Simulation summary

* ScInO₃ (space group R-3, rhombohedral): PBEsol bulk modulus K 177 GPa
* hcp Ag (space group P6₃/mmc, hexagonal), +0.75% shear strain between [11-20] and [0001]: HSE06 calculated VBM–CBM gap 0.00 eV; vs observed: unstrained Ag (Fm-3m): band gap 0 eV (a metal, no gap)
* Zr₃Zn (space group Pmmm, orthorhombic): r2SCAN (remark: doubtful) average electron speed at the Fermi level 2.643 10⁵ m/s
* CaCoCu₂O₄ (space group P4/mmm, tetragonal): optB86b-vdW (remark: doubtful: it includes the strain energy of another functional's geometry) ΔHf -1.34 eV/atom